DFT results

RbYSe2 [R-3m] / WC / calculated band gap 1.79 eV
CuPt-ordered Ga2PAs [R3m] / r2SCAN / calculated band gap 1.44 eV; vs experiment: Ga2PAs (alloy, F-43m): band gap 2.0 eV (300 K)
KBO2 [I-42d] / HSE06 / calculated band gap 8.28 eV
Sc6CoNi3Zn2 [I4mm], +1.6% biaxial strain in the (001) plane, other dimensions held / PBEsol / calculated band gap 0.00 eV
HgSbO2F [P21/m], on the lattice of CdSbO2F / HSE06 / calculated band gap 1.95 eV
Be2Hg2STe3 [Pmm2], ε_biax = -1% in the (001) plane / evGW0@r2SCAN / calculated band gap 1.10 eV
Mg2HfTiO6 [R3] / HSE06 / calculated band gap 5.43 eV
Sc3In2AlN6 [Amm2] / mBJ / calculated band gap 1.73 eV
chalcopyrite BeSiN2 [I-42d] / GLLB-SC / calculated band gap 6.09 eV
In2SnTeO8 [Cmmm], at p = 6 GPa / mBJ / calculated band gap 2.93 eV
Sc2CS [I-42d] / DD-r2SCANH / calculated band gap 1.96 eV
Cd2Mg3S2Te3 [R3m] / TASK / calculated band gap 2.01 eV
YHBrI [P63mc], +1% uniaxial strain along [0001] / LDA / calculated band gap 2.91 eV
CaYPd6Au4 [Immm] / optB86b-vdW / calculated band gap 0.00 eV
1T-HfSe2 [P-3m1] / HSE06+D3(BJ) / calculated band gap 1.16 eV; vs experiment: band gap 1.13 eV
SrZnAsI [R-3m], lattice fixed to that of CaZnAsI / mTASK / calculated band gap 1.48 eV
MgTiRhAl [F-43m] / evGW0@r2SCAN / calculated band gap 1.20 eV
CuAlI4 [I-4] / TPSSh / calculated band gap 3.59 eV
NaAlP2Se4S2 [P1] / HSE06+D3 / calculated band gap 3.14 eV
Ca2ScC3 [Immm], on the lattice of Ca2ScO3 / LDA / calculated band gap 0.00 eV
alpha-quartz SiO2 [P3_221], uniaxially strained by +1.5% along [0001] / SOGGA11-X / calculated band gap 9.58 eV; vs experiment: unstrained SiO2 (quartz, P3121): band gap 9.0 eV (approximate)
Li2MgZnN2 [R3m], +4.5% [11-20]/[1-100] shear strain / r2SCAN / calculated band gap 1.79 eV
NaCaAlH6 [F-43m], on the lattice of NaSrAlH6 / DD-r2SCANH / calculated band gap 4.41 eV
GaAl2P2As [P3m1], uniaxially strained by -1% along [11-20] / ωB97X / calculated band gap 6.54 eV
thortveitite (Sc2Si2O7), ε_biax = -3% in the (100) plane / DD-RSH-CAM / calculated band gap 8.68 eV
YNbO4 [P2/c] / DD-r2SCANH / calculated band gap 5.88 eV; vs experiment: YNbO4 (C2/c): optical gap 4.3 eV (luminescence excitation spectrum)
LaMg2Ag4 [I4/mmm] / vdW-DF2 / calculated band gap 0.00 eV
KBaSb [F-43m] / N12-SX / calculated band gap 1.85 eV
TiHfO4 [I4_1/a] / PBEsol / calculated band gap 3.20 eV; vs experiment: TiHfO4 (orthorhombic, Pbcn): optical gap 3.42 eV (nanostructure, nanocrystalline sputtered film, allowed indirect transition, optical transmission)
FeNi5 [P4/mmm] / r2SCAN / calculated band gap 0.00 eV
Ba3Hf3Sb5P [Cm] / HSE06 / calculated band gap 0.00 eV
CdAlSbS [R3m] / Hartree-Fock / calculated band gap 6.45 eV